Calculated properties

1. NbP (I41md), (110) surface, 4.7 Å film: PBE work function 4.67 eV
2. rammelsbergite (NiAs2) (Pnnm, no. 58), (100)-oriented surface, 4.7 Å slab: PBE (remark: doubtful: it includes the strain energy of another functional's geometry) surface energy 1.31 J/m2
3. MoReS2Te2 (Imm2, no. 44), Br dopant on a Te site (Br_Te) (next to 1 Mo and 2 Re), 1 out of 8: r2SCAN lattice constant a 6.962 Å, lattice constant b 7.371 Å, lattice constant c 10.31 Å, mean distance from the doped site to its 3 nearest neighbours 2.796 Å, change in volume per atom -0.646 %
4. Sr3VRuO7 (I4mm, no. 107): vdW-DF-C09 density of states within about 0.4 eV of the Fermi level 0.434 states/eV per atom, largest spin moment on one atom 0.000 μB
5. PbI2, two-dimensional (2D) nanosheet: HSE06 electron affinity 3.59 eV
6. YAuSn (P63mc, no. 186): PBEsol density of states within about 0.4 eV of the Fermi level 0.221 states/eV per atom
7. Ga5As4Sb (Imm2), (100) surface, 6.1 Å film: PBE ionization potential 4.76 eV
8. orthorhombic BaI2 (Pnma), (001) surface, 15.9 Å film: PBEsol electron affinity 2.88 eV
9. CsNbO3 (Pm-3m, no. 221): PBEsol computed band gap 1.31 eV
10. K2S (Fm-3m, no. 225), (111)-oriented surface, 4.3 Å slab: r2SCAN ionization potential 3.24 eV
11. MgZn2O3 (P3m1, no. 156), (11-20)-oriented surface, 9.7 Å slab: PBE computed smallest direct gap 1.678 eV [lab value: MgZn2O3 (alloy, P63mc): band gap = 3.99 eV (film, optical transmission)]
12. Y2InGa9N12 (P1, no. 1): GFN1-xTB (tight binding) volume 12.7 Å³/atom
13. rock-salt SrO: PBE lattice constant a 5.195 Å [lab value: a = 5.16 Å (rocksalt, 298 K)]
14. TaMoSe3Te (P3m1, no. 156), neutral native Mo interstitial (Mo_i), 24 atoms per supercell, pure elements as reference: r2SCAN+rVV10 (remark: doubtful: it includes the strain energy of another functional's geometry) formation energy 1.26 eV
15. ZrTi3N4 (C2/m, no. 12): optB88-vdW volume 10.3 Å³/atom
16. HfTi3Si4 (Pm, no. 6), Zr dopant on a Hf site (Zr_Hf), 1 out of 4: optB88-vdW density of states within about 0.4 eV of the Fermi level 0.399 states/eV per atom
17. PdSe2 (Pa-3), (111) surface, 7.3 Å film: r2SCAN (remark: doubtful: it includes the strain energy of another functional's geometry) surface energy 0.71 J/m2
18. Bi4Se3Te3 (P2/m, no. 10): HSE06 computed band gap 0.54 eV
19. CuAu-ordered Ga2SbAs (P-4m2): PBE lattice constant a 4.231 Å, lattice constant c 5.995 Å
20. Sn3Si5 (I-42m, no. 121): LAK (remark: doubtful: it includes the strain energy of another functional's geometry) energy of mixing from Sn and Si in the I41/amd structure 226.9 meV/atom
21. SnGeSi6 (P-42m), neutral Sn-on-Si antisite (next to 1 Ge, 2 Si and 1 Sn), 32-atom cell: revPBE computed gap between filled and empty levels 0.140 eV
22. CdHgS2 (P3m1, no. 156), (11-20)-oriented surface, 4.2 Å slab: HSE06@PBE electron affinity 3.73 eV
23. InBi (P63/mmc, no. 194): r2SCAN (remark: doubtful: it includes the strain energy of another functional's geometry) formation energy 0.06 eV/atom
24. In2Ga4P3As3 (Cm, no. 8): SCAN energy of mixing from In2PAs and Ga2PAs in the Cm structure 17.76 meV/atom